At the HSE06@PBE level, monoclinic Cd6 S1 Se2 Te3 [Cm] (under biaxial strain of -2.25% in the (001) plane) shows a calculated direct gap E$_{g}$,dir of 0.903 eV.
At the PBE+D4 level, Mg3CdZn4O8 [Pm] (+2% uniaxial strain along [001]) shows a calculated direct gap E$_{g}$,dir of 0.854 eV.
At the r²SCAN level, monoclinic hafnia [C2/m] (under biaxial strain of -0.8% in the (100) plane) shows a calculated direct gap E$_{g}$,dir of 5.851 eV. Experiment gives unstrained HfO2 (phase not stated) a smallest direct gap of 5.9 eV.
At the GW (G0W0@PBE) level, InGa2P3 [Imm2] (+2% biaxial strain in the (001) plane) shows a calculated direct gap E$_{g}$,dir of 1.827 eV.
According to LDA, tetragonal Al1 N2 Sc1 [P$\bar{4}$m2] has a calculated direct gap E$_{g}$,dir of 2.804 eV.
According to HSE, monoclinic Cl8 Hf1 Ti1 [P2] has a calculated direct gap E$_{g}$,dir of 3.726 eV.
According to HSEsol, cubic Pb2 S6 Sc1 Ta1 [Fm$\bar{3}$m] has a calculated direct gap E$_{g}$,dir of 0.733 eV.
At the LDA (VWN) level, monoclinic Al5 N6 Sc1 [C2/m] shows a calculated direct gap E$_{g}$,dir of 3.130 eV.
At the HSE06@PBE level, 2H-silver gallium oxide [P6$_{3}$/mmc] (-3.6% biaxial (0001) strain at constant perpendicular cell length) shows a calculated direct gap E$_{g}$,dir of 3.370 eV. When unstrained AgGaO2 (β, Pna21) is measured, the band gap is 2.1 eV.
At the SCAN level, Al2TaNbO8 [Cm] (+2.4% biaxial strain in the (010) plane, other dimensions held) shows a calculated direct gap E$_{g}$,dir of 4.230 eV.
According to GW (G0W0@PBE), ZrPtS4 [P2/m] has a calculated direct gap E$_{g}$,dir of 1.378 eV.
At the PBEsol0 level, orthorhombic O4 Si1 Sn1 [Cmmm] shows a calculated direct gap E$_{g}$,dir of 4.759 eV.
According to HSE06+D3(BJ)-ATM, ZnIn2S4 [P63mc] (-3% uniaxial strain along [1-100], other dimensions held) has a calculated direct gap E$_{g}$,dir of 1.009 eV. Experimentally, unstrained ZnIn2S4 (hexagonal, P63mc) has a band gap of 2.5 eV (powder, 300 K, UV-Vis diffuse reflectance).
According to HSE, MgCdZn2S4 [P3m1] (+2% biaxial strain in the (0001) plane, other dimensions held) has a calculated direct gap E$_{g}$,dir of 2.574 eV.
At the r²SCAN+rVV10 level, rhombohedral Al1 N4 Sc1 Y2 [R3m] (sheared by +4.5% between the [1$\bar{1}$00] and [11$\bar{2}$0] axes) shows a calculated direct gap E$_{g}$,dir of 1.397 eV.
According to HSE, rhombohedral cadmium(II) chloride [R$\bar{3}$m] (under biaxial strain of -0.75% in the (0001) plane) has a calculated direct gap E$_{g}$,dir of 4.789 eV. As measured, unstrained CdCl2 (R-3m) has a band gap of 6.4 eV (single crystal, near-normal-incidence reflectance).
According to PBE0@PBE, rhombohedral Cd1 O6 Rb2 Se2 [R$\bar{3}$m] has a calculated direct gap E$_{g}$,dir of 6.462 eV. In the lab, it shows a band gap of 4.75 eV (powder, UV-vis diffuse reflectance).
At the HSE level, trigonal Al1 As1 In2 P2 [P3m1] (in the In$_{2}$GaP$_{2}$As lattice) shows a calculated direct gap E$_{g}$,dir of 1.411 eV.
At the GW (G0W0@LDA) level, tetragonal Cd2 S1 Se1 [P$\bar{4}$m2] (under biaxial strain of +3% in the (001) plane) shows a calculated direct gap E$_{g}$,dir of 1.358 eV.
At the GGA-PBEsol level, K2BaMgP2O8 [P-3m1] (-1% biaxial strain in the (0001) plane) shows a calculated direct gap E$_{g}$,dir of 5.633 eV.
At the HSE06@PBE level, thenardite (sodium sulphate) [Fddd] (+3% biaxial (001) strain at constant perpendicular cell length) shows a calculated direct gap E$_{g}$,dir of 6.864 eV.
According to rSCAN, orthorhombic titanium orthosilicate [Cmmm] (in the HfSiO$_{4}$ lattice) has a calculated direct gap E$_{g}$,dir of 1.353 eV.
At the HSE03 level, monoclinic O8 Si3 Ti1 [C2] shows a calculated direct gap E$_{g}$,dir of 5.956 eV.
According to GW (G0W0@PBEsol), rhombohedral B6 N5 P1 [R3] (under biaxial strain of -2.4% in the (0001) plane) has a calculated direct gap E$_{g}$,dir of 4.859 eV.